Computed values

| crystal | space group | case | experiment | functional | result |
|---|---|---|---|---|---|
| AlIn₂P₃ | P3m1 | uniaxial strain ∥ [0001]: -0.8% | - | HSE06 | calculated band gap 1.96 eV |
| NbSi3C4 | P-4m2 | - | - | PBEsol | density of states within about 0.2 eV of the Fermi energy 0.342 states/eV per atom; VRH shear modulus G 94.02 GPa; VRH Young's modulus 245.4 GPa; second-order elastic constant C11 416.4 GPa; second-order elastic constant C12 52.29 GPa; second-order elastic constant C13 152.8 GPa |
| FeO | Fm-3m | +3% uniaxial strain along [111] | unstrained FeO (Fm-3m): volume 10.12 Å³/atom (298 K, diffraction) | PBEsol | mean atomic volume 9.6 Å³/atom |
| ordered Ge₀.₅Si₀.₅O₂ | Cm | biaxially strained by -2% in the (100) plane | - | PET-MAD-S 1.6 (machine-learned potential) | mean atomic volume 18.1 Å³/atom |
| CO2 | P6422 | - | - | HSE06@PBE | calculated minimum direct energy gap 8.777 eV |
| Ta₂LuScO₈ | P2 | uniaxial strain ∥ [001]: -1.5% | - | PBE | E_strain 1.835 meV/atom; uniaxial stress σ (positive in tension) -2.973 GPa |
| tetragonal lead titanium oxide | P4mm | - | bulk modulus 82.4 GPa (tetragonal perovskite, powder, 298 K, Birch-Murnaghan fit, K0' fixed at 4, diamond-anvil X-ray diffraction) | PBE | bulk modulus B 64 GPa |
| ZrSi (zirconium monosilicide) | F4̄3m | at a pressure of 12 GPa | ZrSi (Cmcm) at ambient pressure: volume 17.49 Å³/atom (diffraction) | SevenNet-0 (machine-learned potential) | mean atomic volume 23.6 Å³/atom |
| AlZrHfN₃ | P3m1 | - | - | r2SCAN | density of states within about 0.2 eV of the Fermi energy 0.147 states/eV per atom |
| CuNi | I4₁/amd | biaxially strained by +2.25% in the (001) plane | - | WC | calculated band gap 0.00 eV |
| GeHf₂N₄ | P2₁/m | - | - | PBEsol | formation energy -1.03 eV/atom |
| Cr₃TiO₆ | R3 | uniaxial strain ∥ [11̄00]: -2% | - | MACE-MPA-0 (machine-learned potential) | mean atomic volume 10.6 Å³/atom |
| Rh₆ScC₂S₂ | Pm | biaxially strained by +2% in the (100) plane | - | PW91 | density of states within about 0.4 eV of the Fermi energy 0.575 states/eV per atom |
| ordered Ta₀.₅Nb₀.₅Co₂ | F4̄3m | - | - | PBE | density of states within about 0.2 eV of the Fermi energy 1.526 states/eV per atom; near-EF spin polarization -11.14 %; maximum spin magnetic moment on a single atom 0.251 μB |
| perovskite cesium calcium fluoride | - | - | - | MACE-MPA-0 (machine-learned potential) | mean atomic volume 19.4 Å³/atom |
| Al₄AuMn | I422 | - | - | PBE | density of states within about 0.2 eV of the Fermi energy 0.412 states/eV per atom; maximum spin magnetic moment on a single atom 2.132 μB |